DFT results

Crystal & Space group & Case & Method & Remark & Result & experiment \\
\hline
monoclinic AsBrCd & P2_1/m, monoclinic & - & rVV10 & - & volume per atom 29.3 Å^3/atom & - \\
Nb2N & R-3m & at 8 GPa & PET-OMat-S (machine-learned potential) & - & lowest zone-center optical phonon frequency (negative if imaginary) 143.9 cm-1 & - \\
tetragonal BaP2Rh2 & I4/mmm, tetragonal & - & PBEsol & - & mean density of states in a window of roughly ±0.2 eV centred on EF 0.630 states/eV per atom & - \\
LaAgIn3 & I4mm & - & HSE06 & - & mean density of states in a window of roughly ±0.2 eV centred on EF 0.224 states/eV per atom & - \\
Cd5STe4 & R3m & +1.6% uniaxial strain along [1-100] & r2SCAN & - & lowest zone-center optical phonon frequency (negative if imaginary) 21.09 cm-1 & - \\
trigonal CdMgSSe & P3m1, trigonal & +3% (0001) biaxial strain, out-of-plane dimension fixed & r2SCAN & - & energy difference ΔE with respect to the unstrained lattice 17.06 meV per atom; average in-plane stress (tensile positive) 3.318 GPa & - \\
orthorhombic Cu2O6SiSn & Pmm2, orthorhombic & shear strain of +1.5% between the [100] and [010] directions & r2SCAN & not the ground state; doubtful: it relaxed to a cell whose proportions differ from the given one's by over 8% & lowest zone-center optical phonon frequency (negative if imaginary) 29.83 cm-1 & - \\
TaN & P-62m & at 8 GPa & optB86b-vdW & - & calculated E_gap 0.00 eV & TaN (ε, hexagonal, P-62m) at ambient pressure: band gap 0 eV (a metal, no gap) \\
hexagonal B2Nb & - & biaxially strained by -0.8% in the (10-10) plane & HSE06 & without LO-TO splitting & ω_max(Γ) 834 cm-1 & - \\
tetragonal Ge2HfNb2Ti & I4mm, tetragonal & - & r2SCAN & - & lattice constant a 3.813 Å; c-axis lattice parameter 14.55 Å; crystal density 8.748 g/cm³; mean nearest-neighbor separation 2.692 Å & - \\
antiperovskite Ca3SnO & Pm-3m & -4.5% uniaxial strain along [111] & CHGNet 0.3.0 (machine-learned potential) & - & volume per atom 22.7 Å^3/atom & unstrained Ca3SnO (Pm-3m): volume 22.59 Å³/atom (diffraction) \\
tetragonal CuSb2Te2Tl3 & P-4m2, tetragonal & using the CuIn3Sb2Te2 cell parameters & HISS & - & calculated E_gap 0.00 eV & - \\
cubic AgAlIrNb & F-43m, cubic & - & LDA & - & mean density of states in a window of roughly ±0.2 eV centred on EF 0.442 states/eV per atom; average electron speed at the Fermi level 1.941 10⁵ m/s & - \\
triclinic FeN4 & P-1, triclinic & - & r2SCAN & - & mean density of states in a window of roughly ±0.2 eV centred on EF 0.153 states/eV per atom; largest single-site spin moment (m_max) 0.001 μ_B & - \\
Sc6AlN7 & R-3 & - & LDA & doubtful: it includes the strain energy of another functional's geometry & formation enthalpy -2.42 eV atom⁻¹ & - \\
orthorhombic Mg3PbSeTe3 & Pmm2, orthorhombic & - & LDA & - & volume per atom 33.9 Å^3/atom & - \\